First-principles data

formula & space group & system & functional & remark & calculated VBM–CBM gap [eV] & expt. \\
\hline
orthorhombic Ga2B2N3As & Pmm2 & at 2 gigapascals & HSE06@PBE & - & 1.95 & - \\
rhombohedral MoTiN2 & R-3m & - & AM05 & - & 0.00 & - \\
CsFe2Se3 & Cmcm & - & AM05 & not the ground state & 0.00 & - \\
AlBiO4 & P3221 & on the lattice of AlSbO4 & PW91 & - & 1.26 & - \\
cubic BaCl2 & Fm-3m & - & GW (G0W0 from PBE) & - & 7.73 & - \\
SrYGaO4 & I4mm & - & HSE06@PBE & - & 5.46 & - \\
ZnSn5O6 & Cm & - & PBE+D3(BJ) & - & 0.70 & - \\
orthorhombic InBr & Cmcm & [100] axis strained by +2%, remaining dimensions unchanged & GW (G0W0 from PBE) & - & 1.94 & unstrained InBr (Cmcm): band gap = 2.13 eV (single crystal, 2 K, wavelength-modulated absorption) \\
tetragonal HfO2 & I41/amd & in the unit cell of TiO2 & GW (G0W0 from PBEsol) & - & 6.46 & unstrained HfO2 (monoclinic, P21/c): band gap = 5.8 eV \\
ZnCdGaAl3O8 & R3m & - & PBE0+D3(BJ)-ATM & - & 5.38 & - \\
AuBiSe2 & P3m1 & - & WC & - & 0.00 & - \\
TiCuAl2 & P4/mmm & - & WC & - & 0.00 & - \\
monoclinic NbO2 & C2/m & -4.5% [001] uniaxial strain & optB88-vdW & - & 0.00 & unstrained NbO2 (I41/a): band gap = 0.88 eV \\
hexagonal WHfN2 & P-6m2 & -1.5% [1-100] uniaxial strain & GGA-PBEsol & - & 0.00 & - \\
trigonal Cd2SrAs2 & P-3m1 & - & GLLB-SC & - & 0.87 & - \\
trigonal Bi2PCl & P3m1 & - & HSE06 & - & 0.00 & - \\
Nb2Se3Te & - & atomically thin sheet, in-plane ε_xx = ε_yy = +2% & PW91 & - & 0.00 & - \\
Ni2GeSi & Pmn21 & on the lattice of Pd2GeSi & GGA-PBEsol & - & 0.00 & - \\
tetragonal ZrHfO4 & P-4m2 & under biaxial strain of -2% in the (001) plane & GW (G0W0 from PBE) & - & 6.03 & - \\
Sr2AlTaS6 & C2/m & - & GGA-PBEsol & - & 0.65 & - \\
HfNiSi & F-43m & - & HSE06 & - & 0.85 & - \\
monoclinic Hf3Si3N8 & C2 & at 5 gigapascals & GGA-PBE & - & 1.80 & - \\
rhombohedral YLa3O6 & R-3 & under biaxial strain of -1% in the (0001) plane & LDA & - & 3.75 & - \\
hexagonal Na3N & P63/mmc & - & LDA & - & 0.00 & - \\
orthorhombic ZrSi3O8 & Fmm2 & - & HSE06@PBE & - & 6.51 & - \\
hexagonal Pt4GeV & P-6m2 & +2.4% biaxial strain in (0001), no Poisson relaxation & GGA-PBEsol & - & 0.00 & - \\
monoclinic PdPtSe4 & P21/c & +3% [010] uniaxial strain & HSE06 & - & 0.93 & - \\
trigonal Mo4S3Se5 & P3m1 & under biaxial strain of +1.6% in the (0001) plane & PBE0@PBE & - & 1.54 & - \\
Y4Sc2InBN8 & Pm & - & r²SCAN & - & 1.15 & - \\
orthorhombic YF3 & Pnma & +4.5% biaxial strain in (001), no Poisson relaxation & HSE06@PBE & - & 9.27 & - \\
hexagonal MoSSe & P-6m2 & under biaxial strain of -2.4% in the (0001) plane & PBE+D3(BJ) & - & 0.83 & MoSSe (P3m1): optical gap = 1.68 eV (film, 1 layer, photoluminescence) \\
monoclinic Sn2S3Se & Pm & - & PBE+D3 & - & 0.92 & - \\